Formula  Space group  Case  Functional  Remark  Result  lab value
La3Ru2Pb3  C2/m  -  r²SCAN  -  ρ_calc 9.538 g/cm^3; ⟨d_NN⟩ 2.799 angstrom; unit cell dimension a 17.07 angstrom; lattice constant b 4.910 angstrom; unit cell dimension c 5.189 angstrom; conventional unit cell angle β 96.73 deg  -
La2Rh4CuBi3  P-4m2  -  MACE-MPA-0 (machine-learned potential)  doubtful: it relaxed to a cell whose proportions differ from the given one's by over 8%  single-crystal elastic constant C44 20.05 GPa; Poisson's ratio from the Hill-averaged bulk and shear moduli 0.407; longitudinal sound velocity v_l (polycrystalline) 3.375 km/s; isotropic aggregate V_S 1.337 km/s; Debye characteristic temperature from elastic data 160.5 K  -
CuIn5  Cmmm  -  r²SCAN  -  ρ_calc 7.580 g/cm^3; ⟨d_NN⟩ 2.991 angstrom; unit cell dimension a 4.277 angstrom; lattice constant b 13.36 angstrom; unit cell dimension c 4.889 angstrom; average Cu-site bond length (12 nearest neighbors) 3.150 angstrom  -
Nb5Ru  P4/mmm  biaxially strained by -2% in the (001) plane  r²SCAN  -  strain perpendicular to the (001) plane 1.887 %  -
BeCd2HgS4  I-42m  -  HSE  -  calculated VBM–CBM gap 2.25 eV  -
RbBeP  P63/mmc  -  MACE-MPA-0 (machine-learned potential)  -  atomic volume 22.6 Å³ per atom  -
K4WO5  I4  +1% biaxial strain in the (110) plane  DFT-LDA  -  conduction-band effective mass 0.66 m0  -
V6ON5  I4/mmm  -  PBEsol+SOC  -  density of states N(E) averaged over approximately E_F ± 0.4 eV 0.751 states/eV per atom  -
O2BrF  Cc  at 1 GPa  r2SCAN+D3(BJ)  -  atomic volume 15.0 Å³ per atom  -
Nb2SSeTe2  P3m1  ordered, space group P3m1, 20% unlike pairs  rVV10  -  formation enthalpy -0.66 eV per atom  -
RbKLiP  P21/m  -  r²SCAN  -  formation enthalpy -0.49 eV per atom  -
Ba3Fe2GeO9  P-3m1  on the lattice of Ba3Fe2SnO9  PBEsol+SOC  -  net magnetization 0.54 μB/atom  -
chalcopyrite CuAlSe2  -  -  HSE  -  atomic volume 21.9 Å³ per atom  volume 21.54 Å³/atom (diffraction)
W3PtS6Se2  P3m1  -  r2SCAN+rVV10  -  density of states N(E) averaged over approximately E_F ± 0.4 eV 0.336 states/eV per atom  -
Hf3Pd4Si4  Immm  -  MACE-MPA-0 (machine-learned potential)  -  Hill shear modulus 78.02 GPa; E_VRH 203.6 GPa; Poisson's ratio from the Hill-averaged bulk and shear moduli 0.305; longitudinal sound velocity v_l (polycrystalline) 5.241 km/s; isotropic aggregate V_S 2.776 km/s; Debye characteristic temperature from elastic data 366.5 K  -
Au6In5Bi  R32  +1.5% uniaxial strain along [1-100]  HSE  -  calculated VBM–CBM gap 0.00 eV  -
CuZn2AlTe4  Aem2  -  r²SCAN  -  formation enthalpy -0.49 eV per atom  -
AgBi2S3F  P21/m  -  PET-MAD-S 1.6 (machine-learned potential)  -  formation enthalpy -0.77 eV per atom  -
Hf2S2TeSe  Imm2  -  r²SCAN  -  atomic volume 26.2 Å³ per atom  -
Pd5Li2Sb  I4/mmm  -  OFR2  doubtful: it includes the strain energy of another functional's geometry  formation enthalpy -0.36 eV per atom  -
LaPdSn4  Cmcm  -  GGA-PBEsol  -  calculated VBM–CBM gap 0.00 eV  -
Sr2Zn3Al  P-6m2  -  GGA-PBEsol  -  formation enthalpy -0.20 eV per atom  -
GaBiSe2Te  P3m1  +1.6% biaxial strain in the (0001) plane, other dimensions held  mBEEF  -  calculated VBM–CBM gap 0.00 eV  -
Ru3RhPt2  P3m1  -  rMS-RPBEl  doubtful: it includes the strain energy of another functional's geometry  formation enthalpy 0.00 eV per atom  -